Crystal, Space group, System, Method, Atomic volume [Å^3/atom], experiment
NbOCl3, #136, P = 4.5 GPa, rev-vdW-DF2, 19.5, NbOCl3 (P42/mnm) at ambient pressure: volume 23.40 Å³/atom (diffraction)